DFT results

tetragonal lead titanate in P4mm, uniaxially strained by +1.5% along [110] by r²SCAN => E(ε) − E(0) 1.544 meV atom⁻¹, σ (uniaxial, tension positive) 2.148 GPa
CdAg$_{2}$GeS$_{4}$ in I$\bar{4}$, (001) biaxial strain, ε$_{∥}$ = +2.25%, ε$_{⊥}$ = 0 by PBEsol+D3(BJ) => theoretical band-gap energy 0.63 eV [experiment: unstrained CdAg2GeS4 (Pna21): band gap 2.32 eV (UV/vis/NIR diffuse reflectance)]
SrBaLi2As2 in P-3m1, No. 164, in the Li2BaSrP2 lattice by HSE => theoretical band-gap energy 1.53 eV
ordered TiIn$_{0.5}$Ga$_{0.5}$ in P4/mmm by HSE => formation enthalpy -0.39 eV/atom
potassium azide in R$\bar{3}$m by LDA => elastic stiffness coefficient c$_{44}$ -2.32 GPa
beryllium cadmium selenide BeCd$_{3}$Se$_{4}$ in P$\bar{4}$3m by LAK => mixing energy relative to BeSe and CdSe in the F$\bar{4}$3m structure 52.66 meV atom⁻¹
intermetallic TaPtGa in P6$_{3}$/mmc by PET-OMat-S (machine-learned potential) => atomic volume 16.0 Å³ per atom
Hf$_{2}$Lu$_{2}$O$_{5}$Se$_{2}$ in I4/mmm by r²SCAN => static k value 17.0
NiGeF$_{6}$ in R$\bar{3}$ by HISS => electron effective mass m* 1.81 m_0
ordered Cs$_{0.25}$Rb$_{0.25}$K$_{0.5}$I in P2/m by r²SCAN => lowest zone-center optical phonon frequency (negative if imaginary) 25.44 cm^-1
Sn3Pb5O12 in P1 by GGA-PBEsol => atomic volume 14.7 Å³ per atom
BaGeAs in P$\bar{6}$m2 by GGA-PBEsol => lowest zone-center optical phonon frequency (negative if imaginary) 89.57 cm^-1, phonon resistivity ρ$_{ph}$ perpendicular to c at room temperature 43.66 uOhm cm, c-axis resistivity due to electron-phonon scattering at room temperature 69.07 uOhm cm, electron-phonon coupling parameter 0.916, mean free path of electrons at room temperature 3.715 nm
Zr2VIn in P4/mmm by GGA-PBEsol => formation enthalpy -0.11 eV/atom
Au$_{4}$H$_{4}$SeS$_{3}$ in Cm by r2SCAN+D3(BJ)-ATM => atomic volume 18.8 Å³ per atom
Ta$_{6}$CN$_{2}$ in P$\bar{3}$1m by HISS+SOC => theoretical band-gap energy 0.00 eV
monoclinic aluminum niobate, -1% (001) biaxial strain by GGA-PBEsol => lowest zone-center optical phonon frequency (negative if imaginary) 125.2 cm^-1, ε$_{∞}$ (isotropic average) 4.181, orientationally averaged refractive index in the long-wavelength limit 2.045
ordered Ga$_{0.6}$Al$_{0.4}$P$_{0.4}$Sb$_{0.6}$ in R3m by SevenNet-0 (machine-learned potential) => lowest zone-center optical phonon frequency (negative if imaginary) 27.16 cm^-1
zirconium titanium niobium nitride Zr$_{3}$Ti$_{2}$NbN$_{6}$ in P3m1 by r²SCAN => a 3.143 Å, lattice constant c 15.39 Å, ρ$_{calc}$ 6.887 g/cm³, mean nearest-neighbour distance 2.204 Å
intermetallic Nb$_{5}$Al$_{3}$ in Cmmm, at the lattice parameters of Nb$_{5}$In$_{3}$ by PET-MAD-S 1.6 (machine-learned potential) => lowest zone-center optical phonon frequency (negative if imaginary) 119.3 cm^-1
CdGe$_{2}$As$_{2}$ in R$\bar{3}$m by r2SCAN+rVV10+SOC => N(E) within ~0.2 eV of E$_{F}$ 0.234 states/eV per atom
sulfur in Cmcm by optB88-vdW => atomic volume 24.3 Å³ per atom [experiment: S (Fddd): volume 25.76 Å³/atom (298 K, diffraction)]
L12 TiAl3 in Pm-3m by LDA => atomic volume 15.0 Å³ per atom
Cs3Au2I in Immm, -3% uniaxial strain along [001] by r2SCAN+SOC => E(ε) − E(0) 1.031 meV atom⁻¹, σ (uniaxial, tension positive) -0.208 GPa
intermetallic ZrNi$_{6}$Al in P4/mmm by MACE-MPA-0 (machine-learned potential) => elastic stiffness coefficient c$_{44}$ 114.5 GPa, Hill-averaged Poisson ratio 0.284, polycrystalline longitudinal sound velocity 6.071 km/s, S-wave velocity of the polycrystalline material 3.332 km/s, Debye temperature Θ$_{D}$ from the average sound velocity 478.8 K
wurtzite zinc telluride, +1.5% strain along the [11$\bar{2}$0] axis, no transverse cell relaxation by GGA-PBEsol => lowest zone-center optical phonon frequency (negative if imaginary) 42.91 cm^-1
Rb3La3S3Te2Se in Cm by r²SCAN => atomic volume 34.7 Å³ per atom
As$_{3}$GaN$_{4}$ in P$\bar{4}$m2 by r²SCAN (remark: doubtful) => N(E) within ~0.2 eV of E$_{F}$ 0.297 states/eV per atom
potassium magnesium antimonide KMg$_{4}$Sb$_{3}$ in R$\bar{3}$m by GW (G0W0 from HSE06) => theoretical smallest direct gap 1.924 eV
Th2N2Se in P-3m1 by r²SCAN => formation enthalpy -2.21 eV/atom
zirconium sulfide Zr$_{2}$S in P6$_{3}$/mmc, +1.5% strain along the [0001] axis, no transverse cell relaxation by PET-OMAD-S (machine-learned potential) => lowest zone-center optical phonon frequency (negative if imaginary) 62.84 cm^-1
YSH in P$\bar{6}$m2, -1.6% (11$\bar{2}$0) biaxial strain by r²SCAN => out-of-plane strain normal to (11$\bar{2}$0) 0.748 %
TaTiSi in I4/mmm by r²SCAN (remark: without LO-TO splitting) => highest-frequency Γ mode without LO–TO splitting 414 cm^-1